Au2Ba (space group No. 191) | PET-MAD-S 1.6 (machine-learned potential) | volume per atom 28.2 A^3/atom [lab value: volume 27.44 Å³/atom (diffraction)]
GeO6SiSn (space group No. 3) | r2SCAN meta-GGA | volume per atom 17.2 A^3/atom
NaSi2N3 (space group Cmc21) | PET-OMAD-S (machine-learned potential) | volume per atom 10.6 A^3/atom [lab value: volume 10.59 Å³/atom (293 K, diffraction)]
AsGa4P3 (space group No. 38), under 1.5 GPa | PET-MAD-S 1.6 (machine-learned potential) | volume per atom 20.4 A^3/atom
GeSn (space group No. 186) | WC | volume per atom 28.5 A^3/atom
Zn2SeTe (space group R3m), +1% uniaxial strain along [0001] | CHGNet 0.3.0 (machine-learned potential) | volume per atom 26.6 A^3/atom
CHfNV (space group No. 156) | rev-vdW-DF2 | volume per atom 10.3 A^3/atom
Hf4N5Zr (space group No. 166) | BLYP | volume per atom 12.2 A^3/atom
PbSnF2I2 (space group P4mm) | DFT-LDA | volume per atom 24.2 A^3/atom
MgN4Si2Zn (space group No. 7), under 20 GPa | r2SCAN+rVV10 | volume per atom 9.6 A^3/atom
MgMnTe2 (space group Pmn21) | DFT (PBE) (remark: not the ground state) | volume per atom 33.3 A^3/atom
aluminum niobate (space group No. 14) | DFT (PBEsol) | volume per atom 9.4 A^3/atom
NiAs-type chromium monotelluride (space group No. 194), moments aligned ferromagnetically | DFT (PBE) | volume per atom 23.2 A^3/atom [lab value: CrTe (P63/mmc): volume 21.31 Å³/atom (diffraction)]
cadmium sulfate (space group No. 82) | DFT (PBEsol) | volume per atom 17.8 A^3/atom [lab value: CdSO4 (Pmn21): volume 12.12 Å³/atom (diffraction)]
L12 FeNi3 | EAM (force field) | volume per atom 10.4 A^3/atom [lab value: volume 11.14 Å³/atom (diffraction)]
HfZr2S6 (space group P-3m1) | PET-MAD-S 1.6 (machine-learned potential) | volume per atom 19.3 A^3/atom